Simulation summary

## SmLaRh2Pt2 in Imm2, No. 44, under biaxial strain of -1.5% in the (001) plane
DFT (PBEsol) results
a: 5.286 Å
b-axis lattice constant: 5.325 Å
cell length c: 7.749 Å
D_calc: 13.48 g/cm^3
mean distance to the closest neighbouring atom: 2.804 Å
minimum first-shell distance around Sm: 3.116 Å

## HfWTi2O8 in Pmmm, No. 47, under biaxial strain of +0.8% in the (001) plane
DFT (PBEsol) results
a: 3.041 Å
b-axis lattice constant: 6.654 Å
cell length c: 6.708 Å
D_calc: 7.170 g/cm^3
mean distance to the closest neighbouring atom: 1.994 Å
minimum first-shell distance around W: 1.970 Å

## YSi2NbO8 in I-4
DFT (PBEsol) results
a: 4.736 Å
cell length c: 10.60 Å
D_calc: 5.112 g/cm^3
mean distance to the closest neighbouring atom: 1.746 Å

## Si5GeN8 in Pm, No. 6, under biaxial strain of -1.6% in the (100) plane
DFT (PBEsol) results
a: 7.718 Å
b-axis lattice constant: 2.892 Å
cell length c: 7.578 Å
D_calc: 3.652 g/cm^3
mean distance to the closest neighbouring atom: 1.731 Å
minimum first-shell distance around Ge: 1.783 Å

## LaCrGe3 in P63/mmc, -1% biaxial strain in the (0001) plane
DFT (PBEsol) results
a: 6.065 Å
cell length c: 5.681 Å
D_calc: 7.501 g/cm^3
mean distance to the closest neighbouring atom: 2.577 Å
minimum first-shell distance around Cr: 2.461 Å
longest Cr–neighbour distance in the first coordination sphere: 2.461 Å
experiment: unstrained LaCrGe3 (P63/mmc): a = 6.176, c = 5.745 Å (295 K, neutron powder diffraction)

## Mn3Co3AsSbP in P-6, No. 174, 7.5 GPa
DFT (PBE) results
a: 6.082 Å
cell length c: 3.544 Å
D_calc: 8.327 g/cm^3
mean distance to the closest neighbouring atom: 2.312 Å
minimum first-shell distance around Mn: 2.420 Å
longest Mn–neighbour distance in the first coordination sphere: 3.040 Å

## Zn2SSe in P3m1, No. 156
DFT (PBEsol) results
a: 3.885 Å
cell length c: 25.46 Å
D_calc: 4.827 g/cm^3
mean distance to the closest neighbouring atom: 2.356 Å
minimum first-shell distance around S: 2.316 Å
longest S–neighbour distance in the first coordination sphere: 2.357 Å

## AlIn3As4 in P-43m, No. 215
DFT (PBE) results
a: 6.056 Å
D_calc: 5.018 g/cm^3
mean distance to the closest neighbouring atom: 2.567 Å
minimum first-shell distance around Al: 2.510 Å
longest Al–neighbour distance in the first coordination sphere: 2.510 Å